We ran PET-OMat-S (machine-learned potential) on RhAgCu in P3m1 and found that its lowest q = 0 optical phonon frequency ν_opt (minus sign if imaginary) is 73.72 cm⁻¹.
We ran GGA-PBE on ordered Hf₀.₅Ti₀.₅O₂ in P4̄m2 and found that its average volume per atom is 10.8 A^3/atom.
We ran PET-MAD-S 1.6+D3(BJ) (machine-learned potential) on In4Te2SeS in P3m1 (+1.5% biaxial strain in the (0001) plane) and found that its strain energy per atom is 3.092 meV per atom and its half-trace of the in-plane stress tensor (compression negative) is 1.028 GPa.
We ran DFT-LDA on CuAu-I-type GaSb₀.₅As₀.₅ and found that its average volume per atom is 25.2 A^3/atom.
When In5AlN4P2 in Cm is calculated with PBE+D3(BJ) (remark: doubtful: it includes the strain energy of another functional's geometry), the enthalpy of formation is -0.10 eV atom⁻¹.
When Cs₄Mn₃CoF₁₂ in R3̄m is calculated with PBE+U, the unit cell dimension a is 6.308 Å and the length of lattice vector c is 30.99 Å.
We ran SCAN on an isolated sheet of ordered Sn₀.₅Ge₀.₅Se₂ (both in-plane lattice constants changed by +2.4%) and found that its calculated energy gap is 0.55 eV.
We ran GGA-PBE on In5Al2PAs6 in Imm2 (-1% biaxial strain in the (001) plane) and found that its electron effective mass is 0.03 mₑ.
We ran GGA-PBE on Zr₂PtNiSn₂ in R3m ([11̄00] axis strained by +3%, remaining dimensions unchanged) and found that its directionally averaged hole effective mass (harmonic mean) is 0.536 mₑ, its strain energy per atom is 11.51 meV per atom and its tension-positive uniaxial stress is 5.836 GPa.
We ran GGA-PBE on ordered Cd₀.₅Hg₀.₅Te in P3m1 (ordering with P3m1 symmetry, 50% of pairs unlike) and found that its calculated energy gap is 0.00 eV.
Measurements on Zn (P63/mmc) find a volume of 15.21 Å³/atom (diffraction). When hcp zinc metal in P6₃/mmc is calculated with r²SCAN, the average volume per atom is 14.1 A^3/atom.
We ran DFT-LDA on ordered Zr₀.₅Ti₀.₅S₂ in P3̄m1 (+1.2% (0001) biaxial strain) and found that its lowest q = 0 optical phonon frequency ν_opt (minus sign if imaginary) is 39.19 cm⁻¹.